Simulation summary

Boltzmann equation in r2SCAN run on MgZnSi2P4 (space group I-4) finished: proportion of κ_L due to wave-like phonon tunnelling at 300 K (Boltzmann equation, r2SCAN) = 0.57 %, κ_L,max/κ_L,min at 300 K (r2SCAN, BTE) = 1.01, lowest directional κ_L at 300 K (r2SCAN, phonon BTE) = 19.36 W m-1 K-1, average relative linewidth ⟨Γ/ω⟩ at 300 K from the r2SCAN phonon Boltzmann equation = 0.70 %, orientationally averaged κ_lat at 300 K from r2SCAN = 19.4 W m-1 K-1
Boltzmann equation in r2SCAN+rVV10 run on KNdTe2 (space group R-3m) finished: proportion of κ_L due to wave-like phonon tunnelling at 300 K (Boltzmann equation, r2SCAN) = 2.53 %, κ_L,max/κ_L,min at 300 K (r2SCAN, BTE) = 1.89, lowest directional κ_L at 300 K (r2SCAN, phonon BTE) = 1.81 W m-1 K-1, average relative linewidth ⟨Γ/ω⟩ at 300 K from the r2SCAN phonon Boltzmann equation = 1.42 %, mean phonon thermal conductivity κ_ph at 300 K calculated using r2SCAN with van der Waals corrections = 2.9 W m-1 K-1
Boltzmann equation in r2SCAN+rVV10 run on ordered KTe₀.₅Se₁.₅ (space group P2₁/c) finished: proportion of κ_L due to wave-like phonon tunnelling at 300 K (Boltzmann equation, r2SCAN) = 24.99 %, κ_L,max/κ_L,min at 300 K (r2SCAN, BTE) = 2.29, lowest directional κ_L at 300 K (r2SCAN, phonon BTE) = 0.36 W m-1 K-1, average relative linewidth ⟨Γ/ω⟩ at 300 K from the r2SCAN phonon Boltzmann equation = 4.54 %, average κ_L at 300 K (BTE, r2SCAN) = 0.58 W m-1 K-1
Boltzmann equation in r2SCAN run on zinc-blende AlAs (space group F-43m) finished: proportion of κ_L due to wave-like phonon tunnelling at 300 K (Boltzmann equation, r2SCAN) = 0.32 %, κ_L,max/κ_L,min at 300 K (r2SCAN, BTE) = 1.00, lowest directional κ_L at 300 K (r2SCAN, phonon BTE) = 101.92 W m-1 K-1, average relative linewidth ⟨Γ/ω⟩ at 300 K from the r2SCAN phonon Boltzmann equation = 0.28 %, average κ_L at 300 K (BTE, r2SCAN) = 101.92 W m-1 K-1 [experiment: thermal conductivity 0.91 W/(cm K)]
Boltzmann equation in r2SCAN+rVV10 run on Ga₄GeBi₂Se (space group I4̄2m) finished: proportion of κ_L due to wave-like phonon tunnelling at 300 K (Boltzmann equation, r2SCAN) = 1.49 %, average relative linewidth ⟨Γ/ω⟩ at 300 K from the r2SCAN phonon Boltzmann equation = 1.35 %
Boltzmann equation in r2SCAN+rVV10 run on Sb₂S₃ (space group P2₁/c) finished: proportion of κ_L due to wave-like phonon tunnelling at 300 K (Boltzmann equation, r2SCAN) = 6.43 %, κ_lat anisotropy (most conductive over least conductive direction) at T = 300 K in r2SCAN with a dispersion correction = 4.16, lowest directional κ_L at 300 K (r2SCAN, phonon BTE) = 0.75 W m-1 K-1, average frequency-normalised phonon broadening at 300 K from r2SCAN including dispersion interactions = 1.8 %, average κ_L at 300 K (BTE, r2SCAN) = 1.92 W m-1 K-1 [experiment: Sb2S3 (Pnma): thermal conductivity 1.3 W/(m K) (300 K)]
Boltzmann equation in r2SCAN run on radium calcium oxide RaCa₂O₃ (space group P3̄m1) finished: proportion of κ_L due to wave-like phonon tunnelling at 300 K (Boltzmann equation, r2SCAN) = 10.94 %, lattice thermal conductivity anisotropy κ_max/κ_min at 300 K (r2SCAN) = 1.38, r2SCAN phonon thermal conductivity κ_ph in the direction of poorest heat conduction at 300 K = 2.33 W m-1 K-1, mean relative phonon linewidth at 300 K (r2SCAN) = 4.9 %, average κ_L at 300 K (BTE, r2SCAN) = 2.92 W m-1 K-1
Boltzmann equation in r2SCAN run on copper magnesium tin telluride Cu₂MgSnTe₄ (space group I4̄2m) finished: proportion of κ_L due to wave-like phonon tunnelling at 300 K (Boltzmann equation, r2SCAN) = 1.19 %, κ_L,max/κ_L,min at 300 K (r2SCAN, BTE) = 1.21, lowest directional κ_L at 300 K (r2SCAN, phonon BTE) = 5.32 W m-1 K-1, average relative linewidth ⟨Γ/ω⟩ at 300 K from the r2SCAN phonon Boltzmann equation = 1.57 %, orientationally averaged κ_lat at 300 K from r2SCAN = 6.07 W m-1 K-1
Boltzmann equation in r2SCAN run on barium zirconium oxide Ba₄ZrO₆ (space group R3̄c) finished: proportion of κ_L due to wave-like phonon tunnelling at 300 K (Boltzmann equation, r2SCAN) = 19.03 %, κ_L,max/κ_L,min at 300 K (r2SCAN, BTE) = 1.53, r2SCAN phonon thermal conductivity κ_ph in the direction of poorest heat conduction at 300 K = 1.76 W m-1 K-1, average relative linewidth ⟨Γ/ω⟩ at 300 K from the r2SCAN phonon Boltzmann equation = 3.30 %, average κ_L at 300 K (BTE, r2SCAN) = 2.07 W m-1 K-1
Boltzmann equation in r2SCAN+rVV10 run on bismuth manganese selenide Bi₂MnSe₄ (space group C2/m) finished: proportion of κ_L due to wave-like phonon tunnelling at 300 K (Boltzmann equation, r2SCAN) = 20.00 %, average relative linewidth ⟨Γ/ω⟩ at 300 K from the r2SCAN phonon Boltzmann equation = 4.00 %
Boltzmann equation in r2SCAN+rVV10 run on ordered ZnSnSb₀.₅P₁.₅ (space group C2) finished: proportion of κ_L due to wave-like phonon tunnelling at 300 K (Boltzmann equation, r2SCAN) = 0.32 %, κ_L,max/κ_L,min at 300 K (r2SCAN, BTE) = 1.15, lowest directional κ_L at 300 K (r2SCAN, phonon BTE) = 17.34 W m-1 K-1, average relative linewidth ⟨Γ/ω⟩ at 300 K from the r2SCAN phonon Boltzmann equation = 0.52 %, average κ_L at 300 K (BTE, r2SCAN) = 18.29 W m-1 K-1
Boltzmann equation in r2SCAN run on cesium samarium oxide CsSmO₂ (space group P6₃/mmc) finished: proportion of κ_L due to wave-like phonon tunnelling at 300 K (Boltzmann equation, r2SCAN) = 2.64 %, κ_L,max/κ_L,min at 300 K (r2SCAN, BTE) = 1.71, lowest directional κ_L at 300 K (r2SCAN, phonon BTE) = 4.11 W m-1 K-1, average relative linewidth ⟨Γ/ω⟩ at 300 K from the r2SCAN phonon Boltzmann equation = 2.48 %, orientationally averaged κ_lat at 300 K from r2SCAN = 6.07 W m-1 K-1